Crystal & Symmetry & Theory & Theoretical band gap [eV] & experiment \\
\hline
PtCaGe$_3$ & I4mm, no. 107 & r2SCAN meta-GGA & 0.00 & - \\
SnBi$_2$AgSe$_5$ & Cmc2$_1$, no. 36 & HSE06 hybrid DFT & 0.00 & - \\
Hg$_4$SiS$_6$ & Cc, no. 9 & HSE06 hybrid DFT & 1.28 & - \\
CrNaK$_2$Cl$_6$ & Fm$\bar{3}$m, no. 225 & r2SCAN+U+rVV10 & 2.84 & - \\
B2 CsF & - & HSE06 hybrid DFT & 7.99 & CsF (Fm-3m): band gap 10.0 eV \\
MnInCl3 & C2/m & HSE06 hybrid DFT & 3.42 & - \\
FrAg3F6 & P1 & HSE06 hybrid DFT & 2.23 & - \\
RuCa$_2$O$_4$ & I4/mmm, no. 139 & HSE06 hybrid DFT & 0.00 & - \\
Ni2Bi3 & R-3c & r2SCAN meta-GGA & 0.00 & - \\
Rb3UCl6 & P21/c & HSE06 hybrid DFT & 2.98 & - \\
CuVSi & Pnma, no. 62 & r2SCAN meta-GGA & 0.00 & - \\
Ti$_4$Sc$_2$Ba$_6$O$_{17}$ & P6$_3$/mmc, no. 194 & HSE06 hybrid DFT & 4.21 & - \\
GaSiTe$_3$ & P$\bar{3}$1m, no. 162 & HSE06 hybrid DFT & 0.62 & - \\
ZnIr$_2$La$_4$ & Cm, no. 8 & r2SCAN meta-GGA & 0.00 & - \\
InCoTlF$_6$ & C2/m, no. 12 & r2SCAN+U & 3.14 & - \\
Ba7B4Se13 & C2/c & HSE06 hybrid DFT & 2.87 & - \\
Sc$_8$GeTe$_4$Se$_3$ & R$\bar{3}$m, no. 166 & HSE06 hybrid DFT & 0.00 & - \\
FeYbNaO$_3$ & C2/m, no. 12 & HSE06 hybrid DFT & 2.16 & - \\
NiRa$_2$N$_2$ & I4/mmm, no. 139 & HSE06 hybrid DFT & 1.90 & - \\
Sr6MgAg & I4/mmm & r2SCAN meta-GGA & 0.00 & - \\
GaAcF$_6$ & R$\bar{3}$m, no. 166 & r2SCAN meta-GGA & 7.17 & - \\
RbZn2(BO3)Br2 & R32 & GW (G0W0@r2SCAN) & 6.76 & optical gap 5.79 eV (UV absorption edge) \\
Sn$_2$Pd$_3$Te$_2$ & P2$_1$/c, no. 14 & HSE06 hybrid DFT & 0.00 & - \\
C16H28N2NiO10S4 & P-1 & HSE06 hybrid DFT & 2.32 & - \\